Simulation summary

At the GGA-PBEsol level, In₂ScLuN₄ (space group P2/m) shows a static permittivity of 44.
According to MACE-MPA-0 (machine-learned potential), InNi₄Nd (space group F4̄3m) has an energy of formation of -0.3 eV/atom.
At the HSE12s level, TaW3Mo4 (space group Pmmm) (on the lattice of TaNb3Mo4) shows a density of states within about 0.2 eV of the Fermi level of 0.431 states/eV per atom.
According to PET-OMAD-S (machine-learned potential), BiMgCaSrSb (space group Cmc2₁) has a shear modulus (Hill average) of 23.33 GPa, a Young's modulus (Hill average) of 56.83 GPa, a Poisson's ratio (Hill average) of 0.218, a longitudinal speed of sound in a polycrystal of 3.544 km/s, a transverse speed of sound in a polycrystal of 2.129 km/s and an elastic Debye temperature of 222.8 K.
According to DFT-LDA, Hg₃SSeTe (space group P3m1) has a volume of 29 Å³/atom.
According to r2SCANh, wurtzite CdSe (space group P63mc) has a calculated smallest direct gap of 1.633 eV. When it is measured, the band gap is 1.7 eV (bulk).
According to r2SCAN meta-GGA, Pb8SSe6Te (space group Cmmm) (remark: doubtful) has a hole mass (harmonic mean over directions) of 0.138 m_e.
According to PET-OMat-S (machine-learned potential), FeCa₂O₃ (space group Immm) has a shear modulus (Hill average) of 55.03 GPa, a Young's modulus (Hill average) of 136.4 GPa, a Poisson's ratio (Hill average) of 0.240, a longitudinal speed of sound in a polycrystal of 6.474 km/s, a transverse speed of sound in a polycrystal of 3.788 km/s and an elastic Debye temperature of 528.1 K.
According to r2SCAN+rVV10, BeMgSi₂As₄ (space group I4̄) has an energy of formation of -0.3 eV/atom.
At the r2SCAN+D3(BJ) level, Y₃BiSe₆ (space group Pm) shows a lowest optical phonon at the zone centre (negative if imaginary) of 46.41 cm⁻¹.
At the r2SCAN meta-GGA level, ordered Cd₀.₅Hg₀.₅S (space group Pmc2₁) shows an energy of formation of -0.5 eV/atom.
According to HSE06 hybrid DFT, ordered Rb₀.₆Na₀.₄I (space group Immm) has a volume of 43 Å³/atom.
At the GGA-PBEsol level, PdKRb₂F₆ (space group I4/m) shows an elastic constant C33 of 77.89 GPa, an elastic constant C44 of 6.50 GPa, a Poisson's ratio (Hill average) of 0.353, a longitudinal speed of sound in a polycrystal of 3.592 km/s, a transverse speed of sound in a polycrystal of 1.712 km/s and an elastic Debye temperature of 219.6 K.
At the r2SCAN meta-GGA level, PtRuO₄ (space group Cmmm) (-1.2% biaxial strain in the (001) plane) shows a density of states within about 0.2 eV of the Fermi level of 0.598 states/eV per atom, an energy relative to the unstrained cell of 4.195 meV/atom and a mean in-plane stress, positive in tension of -5.350 GPa.
At the r2SCAN meta-GGA level, vanadium(II) selenide (VSe) (space group P6₃/mmc) (+1% uniaxial strain along [0001]) (remark: not the ground state) shows a net moment of 1.5 μB/atom.
According to GGA-PBEsol, NaBeAs (space group P-6m2) has a mean electron mass of 0.38 m_e.
At the HSE06 hybrid DFT level, indium sesquioxide (In₂O₃) (space group P6₃/mmc) (remark: without LO-TO splitting) shows a top optical phonon of 619 cm-1. In the lab, In2O3 (cubic bixbyite, Ia-3) shows a highest zone-centre phonon of 636.2 cm⁻¹ (single crystal, 10 K, Raman spectroscopy).
According to GGA-PBEsol, MoSbF₆ (space group R3̄) has a net moment of 0.4 μB/atom.
According to r2SCAN meta-GGA, potassium tin tribromide (KSnBr₃) (space group R3c) has an elastic constant C33 of 7.12 GPa, an elastic constant C44 of 3.60 GPa, a highest zone-centre vibration of the computed cell of 174.3 cm⁻¹, a Poisson's ratio (Hill average) of 0.336, a longitudinal speed of sound in a polycrystal of 1.732 km/s and a transverse speed of sound in a polycrystal of 0.862 km/s.
At the GGA-PBEsol level, 1T-palladium ditelluride (-0.75% uniaxial strain along [0001]) shows a density of states within about 0.2 eV of the Fermi level of 0.487 states/eV per atom, a mean Fermi velocity of 6.684 10⁵ m/s, an energy relative to the unstrained cell of 0.259 meV/atom and a uniaxial stress, positive in tension of -0.419 GPa.
At the GGA-PBEsol level, ordered Cd₀.₄Zn₀.₆S₀.₆Te₀.₄ (space group R3m) shows a volume of 25 Å³/atom.
According to r2SCAN meta-GGA, OsLiCsO₄ (space group I4̄) has a lowest optical phonon at the zone centre (negative if imaginary) of 66.27 cm⁻¹.
At the Hartree-Fock level, Ca2In2S5 (space group P-3m1) (+1.6% biaxial strain in the (0001) plane) shows a calculated smallest direct gap of 7.915 eV.
According to r2SCAN meta-GGA, bismuth(III) phosphate (BiPO₄) (space group Cmcm) (at 4 GPa) has a static permittivity of 47.